First-principles data

Crystal & Space group & Theory & Theoretical energy band gap [eV] & measured \\
\hline
LuAlTa2O8 & Cmmm & r²SCAN+rVV10 & 2.95 & - \\
ReSSe & F-43m & hybrid DFT (HSE06) & 1.03 & ReSSe (alloy, P-1): optical gap 1.39 eV (exciton peak in optical absorption) \\